Calculated properties

Calculations on wurtzite ZnSe with DFT-PBE yield an average volume per atom of 23.7 Å3/atom. Measurements on it find a volume of 22.39 Å³/atom (diffraction). Calculations on triclinic InGaAlSb3 (space group P1, no. 1) (Cm order with 71% unlike pairs) with DFT-PBEsol yield an average volume per atom of 30.7 Å3/atom. Calculations on rhombohedral K4HgAs2 (space group R-3m, no. 166) with DFT-PBEsol yield an average volume per atom of 37.3 Å3/atom. When K4HgAs2 (R-3m) is measured, the volume is 37.93 Å³/atom (diffraction). With DFT-PBEsol, we obtain for orthorhombic Sc2YN3 (space group Immm, no. 71) an average volume per atom of 12.3 Å3/atom. With PBE+D3(BJ), we obtain for 3R-MoSe2 (space group R3m) an average volume per atom of 19.7 Å3/atom. Calculations on PdNi2 (space group C2/c) (+0.8% biaxial strain in the (010) plane) with PET-OMat-S (machine-learned potential) yield an average volume per atom of 12.5 Å3/atom. With DFT-PBE, we obtain for monoclinic NaVP2S7 (space group C2, no. 5) an average volume per atom of 26.6 Å3/atom. Calculations on TiGeO4 (space group Cmmm) (-0.5% biaxial strain in the (010) plane) with DFT-PBE yield an average volume per atom of 10.3 Å3/atom. With MS2, we obtain for cubic InAs (space group F-43m, no. 216) (at 3 GPa) an average volume per atom of 27.0 Å3/atom. Experiment gives InAs (F-43m) at ambient pressure a volume of 27.79 Å³/atom (diffraction). With PBE+D3(BJ), we obtain for hexagonal WSTe (space group P-6m2, no. 187) (+2% uniaxial strain along [1-100]) an average volume per atom of 20.7 Å3/atom. With PW91, we obtain for trigonal MgZnO2 (space group P3m1, no. 156) (-0.5% biaxial strain in the (0001) plane) an average volume per atom of 12.2 Å3/atom. Calculations on InGa5P3As3 (space group P3m1) (at 3 GPa) with GFN1-xTB (tight binding) yield an average volume per atom of 22.5 Å3/atom. Calculations on tetragonal IrCu7 (space group P4/mmm, no. 123) (-0.75% uniaxial strain along [110]) with DFT-PBEsol yield an average volume per atom of 11.8 Å3/atom. With WC, we obtain for cubic perovskite KSnI3 an average volume per atom of 47.2 Å3/atom. With DFT-PBEsol, we obtain for antiperovskite Rb3AuO an average volume per atom of 32.7 Å3/atom. Measurements on it find a volume of 33.29 Å³/atom (diffraction). Calculations on monoclinic Zr6GaAl5 (space group C2/m, no. 12) with DFT-PBEsol yield an average volume per atom of 18.7 Å3/atom. Calculations on orthorhombic PtSn4 (space group Ccce, no. 68) with DFT-PBEsol yield an average volume per atom of 23.4 Å3/atom. Experiment gives it a volume of 23.39 Å³/atom (diffraction). Calculations on RuNiAl2 (space group Pmn21) with DFT-PBE yield an average volume per atom of 14.0 Å3/atom. Calculations on wurtzite AlN (space group P63mc) (+0.75% biaxial strain in the (0001) plane) with DFT-r2SCAN yield an average volume per atom of 10.5 Å3/atom. In experiments on unstrained AlN (P63mc), the volume is 10.43 Å³/atom (diffraction). Calculations on MgSiN2 (space group R-3m) with PBE+D3(BJ) yield an average volume per atom of 8.4 Å3/atom. With CHGNet 0.3.0 (machine-learned potential), we obtain for MoSi3O8 (space group P-4m2) (at 12 GPa) an average volume per atom of 9.5 Å3/atom. With DFT-r2SCAN, we obtain for orthorhombic Ba2PbO4 (space group Pbam, no. 55) an average volume per atom of 17.9 Å3/atom. Measurements on Ba2PbO4 (I4/mmm) find a volume of 17.53 Å³/atom (diffraction). With DFT-PBE, we obtain for δ′-Ti2N (space group I4_1/amd, no. 141) (-1.6% biaxial strain in the (001) plane) an average volume per atom of 12.4 Å3/atom. In the lab, unstrained Ti2N (I41/amd) shows a volume of 12.58 Å³/atom (diffraction). With DFT-PBE, we obtain for trigonal MgZnPI (space group P3m1, no. 156) an average volume per atom of 29.4 Å3/atom.